Simulation summary

Task: estimate the r²SCAN+rVV10 result for Mg3SeS2 (Cc).
Answer: formation enthalpy -1.6 eV atom⁻¹

Q: What does HSE06 give for CdGaSbTe (R3m)?
A: The calculated E_g is 0.7 eV.

Q: What does HSE06 give for ZnGeTeO6 (P312)?
A: The calculated E_g is 4.1 eV.

Task: estimate the r²SCAN+rVV10 result for the (100) Cs2Ge2S5 surface (C2/c).
Answer: valence band maximum below the vacuum level 5.4 eV

Q: What does HSE06 give for beta-Zr2N2S?
A: The calculated direct band gap is 2.61 eV, the calculated fundamental gap including spin–orbit effects is 1.42 eV, the theoretical density is 5.59 g/cm3 and the E_hull (compound itself excluded from the hull) is -177 meV per atom.
Experiment gives Zr2N2S (P63/mmc) an optical gap of 2.9 eV (film, nanostructure, 99 nm, ellipsometry).

Task: estimate the r2SCAN result for the (22-1) surface of Zn16Ti7SiO32 (C2/m) (remark: may be polar).
Answer: surface energy γ 1.4 J m-2

Task: estimate the r2SCAN result for the (11-20) TbCd3 surface (P63/mmc) (remark: perhaps lowered by a distortion).
Answer: surface energy γ 0.9 J m-2

Task: estimate the r2SCAN result for MnPd4Al3 (R-3m).
Answer: atomic volume 14 Å³ per atom